DFT results

Zn₂Hg₂SeSTe₂ in Pmm2, no. 25 by SevenNet-0 (machine-learned potential) (remark: without LO-TO splitting) → ω_max(Γ) 217 cm-1
FeRu in Pm3̄m, no. 221 by PET-OMat-S (machine-learned potential) (remark: without LO-TO splitting) → ω_max(Γ) 201 cm-1
HfTiNbN₃ in P3m1, no. 156 by PET-MAD-S 1.6 (machine-learned potential) (remark: without LO-TO splitting) → ω_max(Γ) 551 cm-1
ordered AcZn₀.₅Hg₀.₅ in Fm3̄m, no. 225 by DFT (LDA) (remark: without LO-TO splitting) → ω_max(Γ) 91 cm-1
LiNbO₂ in P6₃/mmc, no. 194, +0.5% biaxial strain parallel to (0001) by DFT-PBE (remark: without LO-TO splitting) → ω_max(Γ) 680 cm-1
K₂SBr₃I₃ in R3m, no. 160 by PET-OMat-S (machine-learned potential) (remark: without LO-TO splitting) → ω_max(Γ) 271 cm-1
cubic SrTiO3 in Pm-3m by DFT-PBE (remark: without LO-TO splitting) → ω_max(Γ) 510 cm-1; vs experiment: highest zone-centre phonon 546 cm⁻¹ (cubic perovskite, earlier experimental reports)
CaHg2Bi2 in P-3m1 by PET-OMAD-S (machine-learned potential) (remark: without LO-TO splitting) → ω_max(Γ) 163 cm-1